Simulation summary

When trigonal In₂Ni₂O₅ (P3̄m1) is calculated with r2SCAN+U, the calculated Eg (direct) is 2.44 eV.

We ran HSEsol on tetragonal Li₈SiSe₆ (I4̄) and found that its calculated Eg (direct) is 3.23 eV and its density is 3.28 g cm⁻³.

When kotoite-type Co₃B₂O₆ is calculated with r2SCAN+U, the first-step weight loss due to O₂ release is 9.1 %.

We ran r²SCAN on orthorhombic TiLa₂N₃ (Immm) and found that its maximum on-site magnetic moment is 0.21 μB, its magnetization is 0.00 T and its energetic preference for ferromagnetism over the lowest-lying alternative ordering is -20 meV per magnetic atom.

When monoclinic GeSbAsSe₅ (C2/m) is calculated with r2SCAN+rVV10, the formation energy per atom is -0.23 eV per atom.

When cubic Mo₃Mg₂Li₃O₈ (I2₁3) is calculated with r2SCAN+U, the formation energy per atom is -2.27 eV per atom.

When monoclinic Mn₅O₈ (C2/m) is calculated with r2SCAN+U, the total magnetic moment per atom is 0.00 μ_B/atom.

When hexagonal ScFeZn₂O₅ (P6₃/mmc) is calculated with r2SCAN+U, the spin-spiral stabilization energy relative to the most stable collinear configuration is 14.7 meV per magnetic atom, the spin rotation per unit length along the spiral propagation direction is 733 ° per nm, the pitch length of the magnetic spiral is 5 Å and the angle away from parallel or antiparallel alignment for the spiral's nearest rotating spins is 60 degrees.

When monoclinic VAl₂MnS₅ (P2/m) is calculated with r²SCAN, the bulk modulus is 33 GPa.

We ran r2SCAN+U on the (201) facet of orthorhombic V₃MgSi₂O₈ (Cmcm) and found that its ionisation energy is 4.70 eV.

We ran HSE on cubic NiBi₁₂O₂₀ (I23) and found that its calculated bandgap is 0.92 eV.

We ran r²SCAN on the (001) facet of tetragonal BeMn₅B₂ (I4/mcm) and found that its E_surf is 2.31 J m-2.

We ran a Pourbaix diagram (r2SCAN, with tabulated energies of ions and oxides) on fluorite-type CoSi₂ and found that its peak proportion of atoms other than oxygen and hydrogen passing into solution or the gas phase in the −0.2 to 0.2 V window at pH 0 is 100 %, its Pilling–Bedworth ratio for the O-containing solids formed at the material's least stable point from −0.2 to 0.2 V at pH 0 is 0.00 and its maximum Pourbaix decomposition energy at pH 0 from −0.2 to 0.2 V is 3.29 eV per atom.

We ran r2SCAN+U on NiCoV2O7 (Cc) and found that its calculated Eg (direct) is 2.51 eV.

We ran r2SCAN+U on orthorhombic FeCo₂SbO₆ (Pna2₁) and found that its total magnetic moment per atom is 0.00 μ_B/atom.

We ran r²SCAN on the (121) surface of AgCuAl2S4 (I-4) and found that its E_surf is 0.70 J m-2.

When orthorhombic Cu₂Ca₂Te₃ (Pnma) is calculated with r²SCAN, the formation energy per atom is -1.03 eV per atom.

We ran r2SCAN+U on orthorhombic CoCuCaF₇ (Imma) and found that its density is 3.79 g cm⁻³ and its signed distance to the hull of all other phases (positive above) is 57 meV/atom.

We ran G0W0 from r2SCAN (with r2SCAN's spin-orbit coupling added) on orthorhombic SbC₂N₂F₅ (Cmcm) and found that its calculated direct QP gap (G₀W₀+SOC) is 9.56 eV and its calculated Eg,dir − Eg (G0W0+SOC) is 0.01 eV.

We ran r2SCAN+rVV10 on BiGa2O5 (P21/c) and found that its formation energy per atom is -1.74 eV per atom.

We ran r2SCAN+rVV10 on monoclinic Sn₂AlSe₅F (P2₁/c) and found that its density is 5.33 g cm⁻³, its signed distance to the hull of all other phases (positive above) is 51 meV/atom and its E_coh per atom is 3.79 eV per atom.

We ran r2SCAN+U+rVV10 on triclinic MgSbO₅P (P1̄) and found that its calculated Eg (direct) is 4.07 eV.

We ran r²SCAN on hexagonal La₂Li₉As₅ (P6₃mc) and found that its formation energy per atom is -1.06 eV per atom.

When Ac2MoO5 (Pnma) (double counting: following, bands: pbesol, kelvin: 600) is calculated with PBEsol+DMFT at 600 K, paramagnetic, the paramagnetic DFT+DMFT gap is 0.9 eV, the maximum single-axis long-lived local moment of the paramagnetic phase from DMFT is 1.78 μB and the largest single-axis instantaneous local moment from dynamical mean-field theory is 2.15 μB.